Calculated properties

* LaCuPb (P63mc), -0.75% biaxial strain in the (10-10) plane: PBEsol volume 24 Å³ per atom
* SmCoSi (P4/nmm, No. 129), pressure: 9 GPa: PBEsol volume 16 Å³ per atom
* Zr2CoIn8 (P4/mmm): r2SCAN volume 21 Å³ per atom
* ordered MnSi₀.₅Ge₀.₅ (P2₁, No. 4), (001) plane strained biaxially by +0.8%: PBEsol volume 12 Å³ per atom
* Pb5MgSe3Te3 (P3m1), -1.5% biaxial strain in the (11-20) plane: GFN1-xTB (tight binding) volume 27 Å³ per atom
* C4H20B4Br2N2O6 (P-1), at 3 GPa: rVV10 volume 8 Å³ per atom
* Cs₂BaPb₂Te₄ (C2/m, No. 12): PBEsol volume 42 Å³ per atom
* ZrB₁₂ (Fm3̄m, No. 225), (001) plane strained biaxially by +1%: PBEsol volume 8 Å³ per atom [experiment: unstrained ZrB12 (Fm-3m): volume 7.82 Å³/atom (293 K, diffraction)]
* Ga₅NPAs₃ (Imm2, No. 44): PBEsol volume 19 Å³ per atom
* CI₄ (I4̄2m, No. 121): HSE06+D3 volume 41 Å³ per atom
* Sb₃AlN₂As₂ (P3m1, No. 156): r2SCAN+SOC volume 23 Å³ per atom
* Sr₃Zn₄Si₂ (C2/m, No. 12), (001) plane strained biaxially by +0.75%: r2SCAN volume 24 Å³ per atom
* NbTe₂ (P6₃/mmc, No. 194): r2SCAN+D3(BJ) volume 26 Å³ per atom [experiment: NbTe2 (C2/m): volume 26.20 Å³/atom (diffraction)]
* MoReSe₄ (P6̄m2, No. 187): rev-vdW-DF2 volume 20 Å³ per atom
* Mo₆Ni₇ (R3̄m, No. 166), +1% axial strain in the [11̄00] direction: EAM (force field) volume 13 Å³ per atom
* AgScPt₂Ga₂ (P3̄m1, No. 164): PBEsol volume 16 Å³ per atom
* LiScTaCoCu₂Al₃ (Pm, No. 6): r2SCAN volume 15 Å³ per atom
* Sc₃ZrPt₂ (P4/mmm, No. 123): PBEsol volume 19 Å³ per atom
* ordered Mg₀.₅Cd₀.₅S (P4/mmm, No. 123): MACE-MPA-0 (machine-learned potential) volume 20 Å³ per atom
* BaO4 (C2/c): PBEsol volume 14 Å³ per atom
* ordered PbS₀.₄Se₀.₂Te₀.₄ (I4mm, No. 107), pressure: 2 GPa: PBEsol volume 28 Å³ per atom
* Mo₆Al₇ (R3̄m, No. 166), +1% axial strain in the [0001] direction: EAM (force field) (remark: doubtful: it relaxed to a cell whose proportions differ from the given one's by over 8%) volume 16 Å³ per atom
* ordered Ba₀.₅Sr₀.₅Cl₂ (P4/mmm, No. 123), (110) plane strained biaxially by +2.4%: PBEsol volume 31 Å³ per atom
* A15 Cr3Rh (Pm-3n), -1% biaxial strain in the (001) plane: r2SCAN+SOC volume 12 Å³ per atom